Simulation summary

Compound & Symmetry & Theory & Remark & Formation energy [eV per atom] & experiment \\
\hline
Fe3Pd2 & P4/mmm & WC & doubtful: it includes the strain energy of another functional's geometry & -0.01 & - \\
FeCo$_{5}$Ni$_{12}$ & Cmmm, #65 & r²SCAN & - & -0.04 & - \\
ordered Ni$_{2}$AlSi$_{2.5}$Ge$_{0.5}$ & P1, #1 & r²SCAN & - & -0.39 & - \\
AgCdInS$_{3}$ & Cm, #8 & r²SCAN & - & -0.66 & - \\
ordered Ga$_{0.4}$Al$_{0.6}$P$_{0.2}$Sb$_{0.4}$As$_{0.4}$ & C2, #5 & LDA & doubtful: it includes the strain energy of another functional's geometry & -0.29 & - \\
KIO$_{2}$F$_{2}$ & Pca2$_{1}$, #29 & r2SCAN+D4 & - & -1.63 & formation enthalpy -876.5 kJ/mol (298 K, solution calorimetry) \\
Sr$_{2}$PtAuAl$_{12}$ & I4/mmm, #139 & r2SCAN+SOC & doubtful: it includes the strain energy of another functional's geometry & -0.46 & - \\
Pd$_{4}$Au$_{4}$Bi & I4/mmm, #139 & r2SCAN+SOC & - & -0.10 & - \\
Ta$_{8}$Cd$_{2}$C$_{4}$AsP & Imm2, #44 & r²SCAN & - & -0.57 & - \\
Ti$_{3}$GaO & Cmcm, #63 & r²SCAN & - & -1.47 & - \\
RbAlSe$_{2}$ & C2/c, #15 & TPSS & - & -1.22 & - \\
Bi$_{2}$STeI$_{2}$ & Pm, #6 & PET-OMat-S+D3(BJ) (machine-learned potential) & - & -0.54 & - \\